Calculated properties

| Compound | Symmetry | System | experimental value | Method | Remark | Result |
|---|---|---|---|---|---|---|
| NbOBrI₂ | C2/m, No. 12 | at 1 GPa | - | MS2 | - | calculated Eg^dir 0.906 eV |
| CaO | Pm-3m | at 6 GPa | CaO (phase not stated) at ambient pressure: smallest direct gap 6.93 eV (85 K, from exciton states) | SCAN+rVV10 | - | calculated Eg^dir 3.528 eV |
| InPbCsCl₆ | P312, No. 149 | -1.5% biaxial strain in the (0001) plane | - | DSH | - | calculated Eg^dir 6.531 eV |
| double perovskite Cs2NaScCl6 | Fm-3m | - | - | HSE06 | - | calculated Eg^dir 5.564 eV |
| SbAs₃Se₆ | P2₁/m, No. 11 | -0.8% uniaxial strain along [100] | - | rev-vdW-DF2 | - | calculated Eg^dir 0.601 eV |
| Te | P4₁, No. 76 | - | Te (trigonal, P3121): band gap 0.32 eV (quoted from earlier literature) | GW (G0W0 from r2SCAN) | - | calculated Eg^dir 0.996 eV |
| ordered Y₃Sc₀.₅In₀.₅N₄ | P2/m, No. 10 | - | - | HSE06 | - | calculated Eg^dir 1.471 eV |
| ordered Cd₀.₅Zn₀.₅S | P3m1, No. 156 | -2% biaxial strain in the (0001) plane | - | GLLB-SC | - | calculated Eg^dir 2.563 eV |
| C₆H₄S₄ | P2₁/c, No. 14 | at 4.5 GPa | - | mTASK | - | calculated Eg^dir 1.533 eV |
| HRhS2 | Pmn21 | +1.6% biaxial strain in the (010) plane | - | sX-LDA | doubtful: the k-points may have missed a band edge, or a crossing of bands | calculated Eg^dir 1.596 eV |
| pyrochlore Bi2Sn2O7 | Fd-3m | -2% uniaxial strain along [110] | - | M08-SO | - | calculated Eg^dir 6.629 eV; median energy of optical transitions 10.40 eV |
| Mg3CdZnSeTe4 | Cm | - | - | evGW0@r2SCAN | - | calculated Eg^dir 2.797 eV |
| Sn₃Sr₄O₁₀ | I4/mmm, No. 139 | - | - | HSE06 | - | calculated Eg^dir 4.035 eV |
| Bi₂CaSr₂ | Cmc2₁, No. 36 | +3% biaxial strain in the (001) plane | - | HSE06 | - | calculated Eg^dir 0.306 eV |
| 6H-SiC | P63mc | +2.25% shear strain between [1-100] and [11-20] | unstrained SiC (cubic, F-43m): smallest direct gap 6.0 eV (300 K) | B3PW91 | - | calculated Eg^dir 4.544 eV; median energy of optical transitions 9.133 eV |
| ordered Si₀.₇₅Ge₀.₂₅C | Amm2, No. 38 | at 6 GPa | - | HSE06 | - | calculated Eg^dir 3.566 eV |
| Mg₄GeTeSe₄ | I4/m, No. 87 | - | - | HSE06 | - | calculated Eg^dir 1.411 eV |
| C₄H₅N₃O₂ | P1, No. 1 | +2% uniaxial strain along [010], other dimensions held | - | DD-r2SCANH | - | calculated Eg^dir 5.126 eV |
| InSbS₂ | R3m, No. 160 | - | - | HSE06 | - | calculated Eg^dir 0.860 eV |
| RhAgTl₂Cl₆ | Fm3̄m, No. 225 | - | - | ωB97X | - | calculated Eg^dir 7.299 eV |
| WK₃O₄F | P4̄3m, No. 215 | - | - | HSE06 | - | calculated Eg^dir 6.357 eV |
| TiMg₂GeO₆ | C2/m, No. 12 | on the lattice of Mg2SnGeO6 | - | HSE06 | - | calculated Eg^dir 4.054 eV |
| Li₂RbAsCl₆ | R3̄, No. 148 | - | - | r²SCAN | - | calculated Eg^dir 3.929 eV |
| RbCdCl2Br | P4/mmm | -1% uniaxial strain along [001] | - | r2SCAN0 | - | calculated Eg^dir 4.500 eV; strain-induced change in total energy 0.644 meV atom⁻¹; σ_uniaxial (tensile > 0) -0.545 GPa |
| Pt₂SnHfS₈ | P2/m, No. 10 | - | - | HSE06 | - | calculated Eg^dir 1.413 eV |
| Cu3AgTiTe4 | I222 | - | - | ωB97X | - | calculated Eg^dir 5.804 eV |
| TiCaSeO₆ | P312, No. 149 | on the lattice of CaGeSeO6 | - | HSE06 | - | calculated Eg^dir 4.265 eV |
| Rb₆OSe₂ | P3̄m1, No. 164 | - | - | r2SCAN0 | - | calculated Eg^dir 3.491 eV |
| perovskite ZnGeO₃ | Pnma, No. 62 | - | - | PBEsol+U | - | calculated Eg^dir 2.170 eV |
| TiS₂ | R3̄m, No. 166 | - | - | r²SCAN | - | calculated Eg^dir 0.611 eV |
| ReSTe | F4̄3m, No. 216 | +1% biaxial strain in the (111) plane | - | HSE06 | - | calculated Eg^dir 1.010 eV |
| stillwellite-type PbBPO₅ | - | at 3 GPa | - | r²SCAN | - | calculated Eg^dir 5.356 eV |